First-principles data

r2SCAN run on langasite-type Ba3Ga2Ge4O14 finished: net magnetic moment μ = 0.00 μ_B/atom
r2SCAN run on Sb4O5 in Imm2 finished: calculated band-gap energy = 2.65 eV
HSE06 run on KNbSiO5 in Imm2 finished: calculated minimum vertical gap between the valence and conduction bands = 4.07 eV
constrained RPA (on PBEsol's bands without spin) run on lithium hexafluoroferrate in R3 finished: cRPA Hubbard U for the frontier d bands = 6.2 eV, Hund's exchange JH of the frontier d bands from constrained RPA = 0.53 eV, U/W for the frontier d manifold in the constrained random-phase approximation = 3.96, ratio of the intersite electron-transfer energy cost to the hopping-induced orbital broadening = 44.17
r2SCAN run on Sb2Te3 in P-3m1 finished: net magnetic moment μ = 0.00 μ_B/atom
r2SCAN+rVV10 run on ZnHBr in P212121 finished: cell volume per atom = 19.3 Å³/atom
r2SCAN run on ordered Mg0.25Zn0.75O in Pm-3m finished: incompressibility = 186 GPa
r2SCAN run on GaAcO3 in R-3c finished: heat of formation = -2.96 eV per atom
r2SCAN run on Sc2Zr3S7 in P-1 finished: heat of formation = -1.97 eV per atom
PBEsol run on Hg3Tl in Pm-3m finished: logarithmically averaged phonon energy ħω_log = 3.2 meV, London magnetic penetration depth of the defect-free crystal = 39 nm, intrinsic coherence length ξ0 = 337 nm, Fermi-surface variation of the superconducting energy gap Δ = 20 %, product λ⟨ω²⟩ of EPC constant and mean square phonon frequency = 21 meV²
HSE06+D3 run on Li6NBr3 in R-3 finished: calculated band-gap energy = 3.78 eV
r2SCAN run on Li7Pb2 in P-3m1 finished: cell volume per atom = 18.5 Å³/atom [measured: volume 18.66 Å³/atom (diffraction)]
r2SCAN run on sodium hexafluoroarsenate in Pn-3 finished: electronic contribution to the dielectric constant = 1.82
r2SCAN run on MgAuBi in F-43m finished: resistivity ρ at 300 K = 15.9 uOhm cm
G₀W₀@r2SCAN (with r2SCAN's spin-orbit coupling added) run on NaSnAs in P63mc finished: calculated direct bandgap Eg,dir (G0W0 with SOC) = 1.22 eV, calculated G0W0+SOC direct–fundamental gap difference = 0.28 eV
G₀W₀@r2SCAN run on Y6NiI10 in P-1, start: r²SCAN finished: minimum direct G0W0 band gap (r2SCAN starting point) = 1.34 eV, difference between the direct and fundamental band gaps (G0W0 from r2SCAN) = 0.14 eV
r2SCAN, from the optical spectrum run on ScNiSi in Pnma finished: intraband plasma frequency = 3.38 eV
vdW-DF-cx run on TiTa2S6 in P-31m finished: cell volume per atom = 18.7 Å³/atom
r2SCAN run on Li2Sr3SnSb4 in I-42d finished: net magnetic moment μ = 0.00 μ_B/atom
r2SCAN+rVV10 run on RbAgTe in P4/nmm finished: net magnetic moment μ = 0.00 μ_B/atom
r2SCAN, with a core hole run on klockmannite copper(II) selenide in P63/mmc finished: mean Cu 2p3/2 core-level binding energy from core-hole calculations = 932.15 eV, range of Cu 2p3/2 core-level binding energies across sites = 0.01 eV
r2SCAN+rVV10 run on KMgP in P4/nmm finished: calculated Kane energy at the minimum direct band gap = 5.63 eV
r2SCAN run on cubic double perovskite Sr2CdWO6 finished: net magnetic moment μ = 0.00 μ_B/atom
r2SCAN+rVV10 run on ordered As2Te1.5S1.5 in Pc finished: calculated band-gap energy = 1.31 eV